First-principles data

1. Sr7HfN6 (space group Pbcn, no. 60): DFT-HSE06 calculated band gap 2.04 eV
2. sodium lutetium sulfide (space group R-3m, no. 166): an optimally tuned hybrid with spin-orbit coupling calculated band gap 4.00 eV
3. Ti2TcIr (space group Fm-3m, no. 225): r2SCAN+rVV10 calculated band gap 0.00 eV
4. Al2TeSe2 (space group Cc, no. 9): DFT-r2SCAN calculated band gap 1.59 eV
5. ZrMoN2 (space group R-3m, no. 166): DFT-r2SCAN calculated band gap 0.00 eV
6. ZnGa2GeN4 (space group I-42m, no. 121): DD-r2SCANH with spin-orbit coupling calculated band gap 3.38 eV [lab value: ZnGa2GeN4 (alloy, P63mc): band gap 3.02 eV]
7. cobaltite (cobalt arsenide sulfide): DFT-HSE06 calculated band gap 1.76 eV [lab value: band gap 0.6 eV (cobaltite, 298 K)]
8. Cd8Sn4Ge4AsP15 (space group P1, no. 1): r2SCANh calculated band gap 1.47 eV
9. ZrVAl (space group Amm2): DFT-r2SCAN calculated band gap 0.00 eV
10. Rb3Y(BO3)2 (space group P-3m1, no. 164): DFT-HSE06 calculated band gap 4.36 eV
11. Sn4GeTe4Se (space group R3m, no. 160): DFT-HSE06 calculated band gap 0.35 eV
12. Li3Be2PbAs (space group P-4m2), no spin: DFT-r2SCAN calculated band gap 0.29 eV
13. Sb3AsS6 (space group Pmc21, no. 26): HSE06 with spin-orbit coupling calculated band gap 1.42 eV
14. NbSi15B8P8 (space group C2): r2SCANh calculated band gap 0.85 eV
15. barium metatantalate (space group P4/m, no. 83): DFT-HSE06 calculated band gap 3.84 eV [lab value: BaTa2O6 (orthorhombic): band gap 4.1 eV]
16. kesterite Cu2ZnSiTe4: DD-RSH-CAM with spin-orbit coupling calculated band gap 1.21 eV [lab value: Cu2ZnSiTe4 (stannite, I-42m): band gap 1.47 eV (300 K, direct)]
17. La8Ti8NbSb7O48 (space group P312, no. 149): DFT-HSE06 calculated band gap 4.75 eV
18. Al2Te2Se (space group Imm2): evGW0 calculated band gap 3.36 eV
19. Y16CdSi31 (space group Fmm2), no spin: DFT-r2SCAN calculated band gap 0.00 eV
20. LiLaSe2 (space group P21/c, no. 14): DFT-r2SCAN calculated band gap 1.87 eV
21. LiY(SO4)2 (space group I-4, no. 82): DFT-HSE06 calculated band gap 7.25 eV
22. trihafnium tetranitride (space group I4/mmm, no. 139): DFT-r2SCAN calculated band gap 0.00 eV [lab value: Hf3N4 (cubic Th3P4 type, I-43d): band gap 1.8 eV (nearly direct; spectroscopy combined with theory, soft X-ray spectroscopy)]
23. Mg26CdSe27 (space group Fm-3m): r2SCANh calculated band gap 2.87 eV
24. Ag8Ga7AlO16 (space group R-3m): DFT-HSE06 calculated band gap 2.12 eV